Computed values

We ran OFR2 on SrCaNi2Si2 in P4mm, no. 99 and found that its near-Fermi-level density of states (DOS, window half-width ≈ 0.4 eV) is 0.699 states/eV per atom. When La2Au in R-3m, no. 166 is calculated with PET-OMat-S (machine-learned potential), the bulk modulus is 33 GPa. We ran DFT (LDA) on Ga4AlN4As in I-4m2 and found that its near-Fermi-level density of states (DOS, window half-width ≈ 0.2 eV) is 0.087 states/eV per atom. When LaScO3 in R-3, no. 148 (lattice fixed to that of LaLuO3) is calculated with DFT-PBEsol, the calculated smallest valence-to-conduction band gap at the same k-point is 4.034 eV. In experiments on unstrained LaScO3 (Pnma), the band gap is 6.0 eV (onset of optical conductivity). When ScIn2N3 in P-3m1, no. 164 is calculated with SOGGA, the direction-averaged hole mass m_h (harmonic mean) is 0.396 mₑ, the G_VRH is 112.4 GPa, the VRH Young's modulus is 282.5 GPa, the c11 is 370.2 GPa and the c12 is 114.8 GPa. When BaPdAgCd in R3m, no. 160 is calculated with HISS+SOC, the calculated energy band gap is 0.00 eV. When KSc2FeO6 in R-3 is calculated with CHGNet 0.3.0+D3(BJ) (machine-learned potential), the c44 is 28.90 GPa, the Voigt-Reuss-Hill Poisson ratio ν_VRH is 0.292, the longitudinal wave velocity of the polycrystalline aggregate is 6.407 km s⁻¹, the transverse elastic wave velocity in the polycrystal is 3.473 km s⁻¹ and the elastic-constant Debye temperature T_D is 489.5 K. When BaCd2Pb3S6 in C2/m, no. 12 is calculated with r²SCAN+SOC, the volume per atom is 25.5 Å³/atom. We ran GFN1-xTB (tight binding) on Ga4AlAs5 in Imm2, no. 44 and found that its G_VRH is 28.83 GPa, its VRH Young's modulus is 73.71 GPa, its Voigt-Reuss-Hill Poisson ratio ν_VRH is 0.278, its Vickers hardness H_V from an empirical formula is 4.354 GPa, its longitudinal wave velocity of the polycrystalline aggregate is 4.423 km s⁻¹ and its transverse elastic wave velocity in the polycrystal is 2.452 km s⁻¹. When Y2Mn2IrRuGe4 in C222, no. 21 is calculated with r²SCAN+rVV10 (remark: doubtful: it includes the strain energy of another functional's geometry), the formation energy from the elements is -0.74 eV atom⁻¹. We ran DFT-PBEsol on VRuBi in F-43m, no. 216 and found that its formation energy from the elements is 0.18 eV atom⁻¹. When TiRuAl6 in P4/mmm, no. 123 is calculated with DFT-PBEsol, the c33 is 192.6 GPa, the c44 is 97.94 GPa, the Voigt-Reuss-Hill Poisson ratio ν_VRH is 0.257, the longitudinal wave velocity of the polycrystalline aggregate is 7.262 km s⁻¹, the transverse elastic wave velocity in the polycrystal is 4.153 km s⁻¹ and the elastic-constant Debye temperature T_D is 559.8 K. When HfOsP in P-62m, no. 189 (lattice fixed to that of TiOsP) is calculated with DFT-r2SCAN, the mean nearest-neighbour distance is 2.458 Å and the ⟨d_NN⟩ (Hf site, 15-fold coordination) is 2.891 Å. We ran DFT-PBEsol on L12 NbRu3 and found that its near-Fermi-level density of states (DOS, window half-width ≈ 0.2 eV) is 1.066 states/eV per atom and its mean Fermi velocity ⟨v_F⟩ is 4.979 10⁵ m/s. When InGa5NP4As in R3 is calculated with DFT-PBEsol, the transverse elastic wave velocity in the polycrystal is 3.201 km s⁻¹ and the elastic-constant Debye temperature T_D is 393.3 K. When Be2Zn3CdSe4Te2 in P1 is calculated with DFT-PBEsol, the ε_s is 10.4. When NaCaAsO4 in I-4, no. 82 is calculated with PET-OMat-S+D3(BJ) (machine-learned potential) (remark: without LO-TO splitting), the highest optical phonon frequency at Γ is 787 cm^-1. We ran SOGGA on MgSiAsP in I2_12_12_1, no. 24 (remark: doubtful: it includes the strain energy of another functional's geometry) and found that its formation energy from the elements is -0.30 eV atom⁻¹. When Au2CuSn in R3m, no. 160 (-0.5% biaxial strain parallel to (10-10)) is calculated with SG4, the volume per atom is 18.3 Å³/atom. We ran DFT-r2SCAN on ScPdAg in P63/mmc and found that its c-axis resistivity scaling figure of merit (ρ_0λ) is 12.45 10⁻¹⁶ Ω m². We ran DFT-PBEsol on Ta2VCo2Ni in C2/m, no. 12 and found that its formation energy from the elements is -0.29 eV atom⁻¹. When RuCoNiAl3 in P4mm, no. 99 (+2% biaxial strain parallel to (110)) is calculated with MACE-MPA-0 (machine-learned potential), the volume per atom is 12.8 Å³/atom. We ran DFT (LDA) on RhCu4Al5 in P4/mmm, no. 123 and found that its near-Fermi-level density of states (DOS, window half-width ≈ 0.2 eV) is 0.293 states/eV per atom. We ran PET-OMat-S (machine-learned potential) on MgHg4STe4 in Imm2, no. 44 and found that its bulk modulus is 35 GPa. When CoCu4In in F-43m, no. 216 is calculated with GAM (remark: not the ground state; doubtful), the formation energy from the elements is 0.15 eV atom⁻¹. When BaGaAlSe4 in P4/nbm, no. 125 (-1.5% biaxial strain parallel to (001)) is calculated with rVV10 (remark: without LO-TO splitting), the highest optical phonon frequency at Γ is 368 cm^-1. We ran DFT-PBEsol on zincblende InP in F-43m, no. 216 and found that its calculated energy band gap is 0.56 eV. In the lab, InP (F-43m) shows a band gap of 1.34 eV (zinc blende, 300 K). We ran DFT-PBEsol on Ga2TaNbO8 in Cm, no. 8 and found that its G_VRH is 64.75 GPa, its VRH Young's modulus is 174.0 GPa, its maximum zone-centre vibrational frequency of the computational cell is 918.2 cm^-1, its enthalpy of mixing ΔH_mix from the C2/m end members GaNbO4 and GaTaO4 is 0.150 meV per atom, its Voigt-Reuss-Hill Poisson ratio ν_VRH is 0.343 and its longitudinal wave velocity of the polycrystalline aggregate is 6.715 km s⁻¹. When BaMgF4 in Cmcm, no. 63 is calculated with DFT-PBEsol (remark: without LO-TO splitting), the highest optical phonon frequency at Γ is 557 cm^-1. We ran Stillinger-Weber (force field) on ZnS in P3m1, no. 156 (-0.5% biaxial strain parallel to (10-10)) and found that its volume per atom is 19.7 Å³/atom. Experimentally, unstrained ZnS (10-layer polytype, P63mc) has a volume of 19.76 Å³/atom (diffraction). We ran DFT-PBEsol on RhPt2NiAl4 in Cmmm, no. 65 and found that its formation energy from the elements is -0.90 eV atom⁻¹. We ran PET-MAD-S 1.6 (machine-learned potential) on W2SiC in Imm2, no. 44 and found that its volume per atom is 12.8 Å³/atom.